Computed values

Q: What does DFT (r2SCAN) give for Fe$_4$GaV (Cmmm, orthorhombic)?
A: The field gradient Vzz (V) is -1.80 ×10²¹ V/m², the field gradient's asymmetry (V) is 0.59, the quadrupole coupling size (V) is 2.26 MHz, the highest NQR line (V) is 0.466 MHz, the field gradient Vzz (Ga) is 1.37 ×10²¹ V/m² and the field gradient's asymmetry (Ga) is 0.33.

Task: estimate the r2SCAN+rVV10 result for Sb$_2$SrZn$_2$ (Pnma, orthorhombic).
Answer: volume 26.0 Å³/atom
As measured, Sb2SrZn2 (P-3m1) has a volume of 27.06 Å³/atom (diffraction).

Q: What does DFT (r2SCAN) give for In$_2$Sr$_3$ (C2/c, monoclinic)?
A: The reflectance (450 nm) is 44 %, the reflectance (550 nm) is 52 %, the reflectance (633 nm) is 57 % and the reflectance (650 nm) is 57 %.

Task: estimate the hybrid DFT (HSE06) result for Ag2FeScO4 (P-3m1).
Answer: sizes of the largest moments within atomic spheres (Fe) 4.07 μB

Task: estimate the r2SCAN+rVV10 result for Cs$_4$Sn$_2$Te$_7$ (C2/c, monoclinic).
Answer: band centre from the valence band top (filled shells, Te 5s) -10.01 eV, electrons per atom (filled shells, Te 5p) 4.6 and band centre from the valence band top (filled shells, Te 5p) -1.30 eV

Q: What does DFT (r2SCAN) give for Mg$_3$Pd$_2$Sc$_3$ (P$\bar{6}$2m, hexagonal)?
A: The quadrupole coupling size (Mg) is 7.45 MHz, the highest NQR line (Mg) is 2.07 MHz, the field gradient Vzz (Pd) is 7.27 ×10²¹ V/m², the field gradient's asymmetry (Pd) is 0.00, the quadrupole coupling size (Pd) is 116 MHz and the highest NQR line (Pd) is 34.8 MHz.

Task: estimate the DFT (r2SCAN) result for Co$_4$Mg$_9$Y$_{11}$ (Cmmm, orthorhombic).
Answer: calculated band gap 0.00 eV

Q: What does r2SCAN+rVV10 give for TlAgZrTe3 (P21/m)?
A: The mean Bader charge (Tl) is 0.51 e, the mean Bader charge (Ag) is 0.03 e, the mean Bader charge (Zr) is 1.78 e and the mean Bader charge (Te) is -0.77 e.

Q: What does r2SCAN+rVV10 shifted to the HSE06 gap give for CaMg$_2$Sb$_2$ (P$\bar{3}$m1, trigonal)?
A: The refractive index at 589 nm (across c) is 3.56 and the refractive index at 589 nm (along c) is 3.71.

Task: estimate the r2SCAN+rVV10 result for Ga$_2$I$_8$InTl (I$\bar{4}$m2, tetragonal).
Answer: calculated least direct gap with spin-orbit coupling 1.90 eV

Q: What does DFT (r2SCAN) give for Nb$_2$Sc (I4/mmm, tetragonal)?
A: The states at the Fermi level per eV per atom of its element (Sc 3d) is 0.80 and the states at the Fermi level per eV per atom of its element (Nb 4d) is 0.93.

Task: estimate the r2SCAN+rVV10 result for cesium bismuth telluride (CsBi$_4$Te$_6$) (C2/m, monoclinic).
Answer: mean Bader basin volume (Cs) 40.6 Å³, mean Bader basin volume (Bi) 28.4 Å³ and mean Bader basin volume (Te) 42.3 Å³